DFT results

Calculations on NaSrAuHgAs2 (Pmma) with r2SCAN+rVV10 yield a cell volume per atom of 24.5 A^3/atom.
With r2SCAN+rVV10, we obtain for Co<sub>2</sub>RuSb<sub>4</sub> (Pc, no. 7) a density of 8.79 g/cm3, a decomposition energy (negative if stable) of 107 meV/atom, a cohesive energy per atom of 4.06 eV atom⁻¹ and a DOS at E<sub>F</sub> of 0.47 per eV per atom.
With r2SCAN+rVV10, we obtain for NiTi<sub>2</sub>Te<sub>5</sub> (P-3m1, no. 164) a cell volume per atom of 26.0 A^3/atom.
With r2SCAN meta-GGA, we obtain for orthorhombic SrHfO<sub>3</sub> (Pnma, no. 62) a shear elastic modulus of 97 GPa and an elastic modulus (E) of 243 GPa. Measurements on it find a shear modulus of 87.9 GPa (orthorhombic perovskite, ceramic, 298 K, 91% dense, ultrasonic pulse-echo) and a Young's modulus of 219.8 GPa (polycrystal).
With r2SCAN meta-GGA, we obtain for GeIrO<sub>4</sub> (R-3m, no. 166) a cell volume per atom of 11.7 A^3/atom.
With r2SCAN+rVV10, we obtain for Cu<sub>6</sub>InP<sub>3</sub> (Pmm2, no. 25) a density of 6.41 g/cm3, a decomposition energy (negative if stable) of 66 meV/atom and a DOS at E<sub>F</sub> of 0.35 per eV per atom.
Calculations on Na2Ti7V2TcO22 (R-3) with r2SCAN+U yield a density of 4.25 g/cm3 and a decomposition energy (negative if stable) of 123 meV/atom.
Calculations on Mn<sub>5</sub>Pt<sub>2</sub>S<sub>12</sub> (I4<sub>1</sub>/amd, no. 141) with r2SCAN meta-GGA yield a bulk elastic modulus of 57 GPa.
With r2SCAN meta-GGA, we obtain for Cr2P (Pnnm) (remark: the magnetic order is undecided) a maximum on-site magnetic moment of 2.86 μ_B, a μ_0M_s of 0.12 T and a modulus of the electron spin polarization P(E<sub>F</sub>) of 25 %.
Calculations on FeNi<sub>9</sub>Al<sub>2</sub> (P-3m1, no. 164) with r2SCAN meta-GGA yield a formation energy of -0.32 eV atom⁻¹.
Calculations on the (102) surface of HfTi<sub>2</sub>Cr<sub>3</sub>Ge<sub>3</sub> (Amm2, no. 38) with r2SCAN meta-GGA yield a surface energy per unit area of 1.81 J/m².
With r2SCAN meta-GGA, we obtain for ScRuSn<sub>2</sub> (Cmcm, no. 63) a formation energy of -0.44 eV atom⁻¹.